[LDA+SOC] Ni3 Pd1 (space group No. 166): magnetic moment per atom = 0.52 μ_B/atom; vs expt.: Ni0.75Pd0.25 (alloy, Fm-3m): saturation moment per atom 0.59 μB
[HSE] Ni5 Si1, (010)-cut slab, around 11 angstroms thick, outermost nickel swapped out for cobalt: magnetic moment per atom = 0.86 μ_B/atom
[LDA] vanadium(IV) telluride (space group No. 160): magnetic moment per atom = 0.19 μ_B/atom
[r²SCAN] Co3Pt2Cu7 (space group P2/m): magnetic moment per atom = 0.52 μ_B/atom
[HSE] Ag1 Cu2 Ni1 (space group No. 160), (11-20) facet, 7.9-Å-thick slab: magnetic moment per atom = 0.24 μ_B/atom
[GGA-PBEsol] Al2 Co3 Cu1 (space group No. 123): magnetic moment per atom = 0.15 μ_B/atom
[WC] TmZnSn2 (space group P4/nmm): magnetic moment per atom = 0.30 μ_B/atom
[LDA] Mn2 Pt3 Ti1 (space group No. 65), (010) facet, 17.7-Å-thick slab (remark: not the ground state): magnetic moment per atom = 1.17 μ_B/atom
[LDA] Mn2 Zn1 Zr3 (space group No. 123), (110) facet, 9.0-Å-thick slab: magnetic moment per atom = 0.29 μ_B/atom
[HSE] wurtzite manganese monotelluride, (11-20) facet, 8.9-Å-thick slab (remark: not the ground state): magnetic moment per atom = 2.50 μ_B/atom
[r²SCAN] Be3 Mn4 O12 S1 Si3 (space group No. 218) (remark: not the ground state): magnetic moment per atom = 0.87 μ_B/atom
[GGA-PBEsol] potassium manganese trichloride (space group No. 127), (100) facet, 6.9-Å-thick slab (remark: not the ground state): magnetic moment per atom = 1.00 μ_B/atom
[HSE] Al5 Co1 Cu2 Ni2 (space group No. 99), (110) facet, 4.1-Å-thick slab: magnetic moment per atom = 0.17 μ_B/atom
[EV93] CsYMnBr6 (space group P312): magnetic moment per atom = 0.56 μ_B/atom
[GGA-PBEsol] Mn6 Si1 V5 (space group No. 65), (010) facet, 6.0-Å-thick slab (remark: doubtful): magnetic moment per atom = 0.32 μ_B/atom
[WC] Cu2 Ni1 Pd1 (space group No. 166), (10-10) facet, 6.7-Å-thick slab: magnetic moment per atom = 0.12 μ_B/atom